* tetragonal ordered Cd0.5Hg0.5S (100) in P-4m2, thickness t = 14.5 Å: HSE06 γ_surf 0.31 J/m^2
* hexagonal Cu3Sn in P63/mmc, W substitutional on Sn, 16.7% W-doped: r2SCAN density of states N(E) averaged over approximately EF ± 0.4 eV 0.342 states/eV per atom
* monoclinic Au2Ag3Zn6 (100) in C2/m, thickness t = 6.2 Å: PBEsol work function 4.41 eV
* D024 TiPt3 (0001) in P63/mmc, thickness t = 11.2 Å: optB86b-vdW work function 5.43 eV; vs experiment: TiPt3 (Pm-3m): work function = 5.02 eV (single crystal, (111) face, ultraviolet photoelectron spectroscopy)
* ZrSHBr, sheet: HSE06 (remark: doubtful) EA 4.31 eV
* Sn2Pt2SSe7 in Cm, sheet, 2 layers: HSE03 computed Eg^dir 1.565 eV, hole effective mass mh* harmonically averaged over directions 0.451 m_0
* tetragonal TiIrO4 in I41md: HSE06 (remark: doubtful: the average over energy may be far from the value at the Fermi level itself, and can even change the other way) density of states N(E) averaged over approximately EF ± 0.4 eV 0.277 states/eV per atom
* monoclinic MgP4 in P21/c: HSE06 mean P–neighbor distance (2 nearest neighbors) 2.174 Å
* monoclinic Ti4Mo3 (001) in C2/m, thickness t = 10.4 Å: r2SCAN+SOC (remark: doubtful: it includes the strain energy of another functional's geometry) γ_surf 2.54 J/m^2
* hexagonal ordered HfSb0.25As0.5P0.25 in P-6m2: r2SCAN atomic volume 20.3 Å^3/atom
* triclinic Y6NiBr10 (001) in P-1, thickness t = 8.3 Å: MS-B86bl (remark: doubtful: it includes the strain energy of another functional's geometry) γ_surf 0.03 J/m^2
* trigonal ordered Hg0.5Zn0.5Se0.5Te0.5 in P3m1, neutral native Te interstitial, supercell of 32 atoms: LDA computed E_gap (HOMO-LUMO) 0.000 eV
* orthorhombic ordered InAs0.5Sb0.5 (110) in Pmc21, thickness t = 15.4 Å: r2SCAN γ_surf 0.45 J/m^2
* orthorhombic ordered GeSe0.5Te0.5 in Pmc21, two-dimensional crystal, layer number N = 1: LDA valence band maximum below the vacuum level 4.58 eV
* cubic MnFeNiGa (110) in F-43m, thickness t = 4.0 Å: HISS (remark: doubtful) work function 4.10 eV
* UCoP2 in P4/nmm, (100) surface, 3.6 Å film: LDA work function 4.59 eV
* MgHfRhGa in F-43m, In substituting for Ga, 1 in 8: HSE06 substitution energy E_sub 0.69 eV
* tetragonal MgTiGa2 in P4/mmm, Cd substitutional on Mg, 1/8 substitution: SevenNet-0 (machine-learned potential) (remark: doubtful: it relaxed to a cell whose proportions differ from the given one's by over 8%) substitution energy E_sub 0.24 eV
* tetragonal PtZnC4N4 in P42/mcm, Ge substitutional on C, 1/16 substitution: LDA computed widest band gap in the vicinity of the Fermi level 3.077 eV, computed E_gap (HOMO-LUMO) 3.077 eV
* trigonal La2Fe3 (10-10) in P-3m1, thickness t = 3.5 Å: PBEsol+SOC magnetic moment per atom 1.01 μB per atom
* tetragonal Ca2PtPd3Si4 in P-4m2, neutral Pt-on-Pd antisite defect (5-fold site), 40-atom supercell, elemental reference states: SCAN+rVV10 (remark: doubtful: it includes the strain energy of another functional's geometry) E_f -0.98 eV
* tetragonal ordered KCaAs0.75P0.25 in I4mm: HSE06 mixing energy relative to KCaAs and KCaP in the P4/nmm structure 0.737 meV/atom
* Mo3VS4Te4 in Imm2, neutral Te-on-Mo antisite (3-fold site), 24-atom cell, from the pure elements: HSE06 (remark: doubtful: it includes the strain energy of another functional's geometry) E_f 4.95 eV
* trigonal TaWSSe3 in P-3m1, neutral W-on-Ta antisite defect, supercell of 36 atoms: r2SCAN density of states N(E) averaged over approximately EF ± 0.4 eV 0.309 states/eV per atom